Simulation summary

We ran hybrid DFT (HSE06) on F8 Sb1 Tl1 in P-1, No. 2 and found that its computed band gap is 5.11 eV.
We ran r²SCAN+rVV10 on the As2 Ca1 Ni2 (001) surface in I4/mmm, No. 139 (nonmagnetic calculation) and found that its surface energy is 1.08 J/m².
We ran DFT (r2SCAN) on Al2O3: α-Al2O3 with 1 Hf and 1 Mg added, and 3 Al removed, in charge state −1, structure ec9b35 and found that its energy from the start is -0.71 eV.
We ran DFT (r2SCAN) on NaLu3O5 in C2/m and found that its net magnetic moment is 0.00 μB per atom.
When H1 Na1 O1 in Pbcm, No. 57 is calculated with DFT (r2SCAN), the volume is 9.5 Å³ per atom. As measured, H1 Na1 O1 (P21/m) has a volume of 10.98 Å³/atom (diffraction).
When Al8 Cu4 H1 Nb1 in I4mm, No. 107 (nonmagnetic calculation) is calculated with DFT (r2SCAN), the density is 5.02 g/cm³, the cohesive energy is 3.91 eV/atom and the states at Fermi level is 0.36 per eV per atom.
We ran DFT (r2SCAN) on Cu1 Ge1 S2 in C2/m, No. 12 and found that its density is 4.04 g/cm³, its energy above competing phases is 106 meV/atom and its states at Fermi level is 0.12 per eV per atom.
We ran r²SCAN+rVV10 on the B2 Ir1 (110) surface in Pmmn, No. 59 and found that its surface energy is 1.43 J/m².
When NbNi2Si2 in I4/mmm is calculated with DFT (r2SCAN), the density is 6.93 g/cm³, the energy above competing phases is 43 meV/atom, the cohesive energy is 5.61 eV/atom and the states at Fermi level is 0.50 per eV per atom.
When Cl3 Li1 Pb1 in R3c, No. 161 is calculated with DD-RSH-CAM with spin-orbit coupling, the computed excess of the least direct gap over the band gap by DD-RSH-CAM is 0.15 eV.
When As1 Ge1 Rh1 in Pmn21, No. 31 is calculated with DFT (r2SCAN), the formation energy is -0.43 eV per atom.
When Mg3Ti2O5 in P-3m1 is calculated with hybrid DFT (HSE06), the computed least direct gap is 1.16 eV.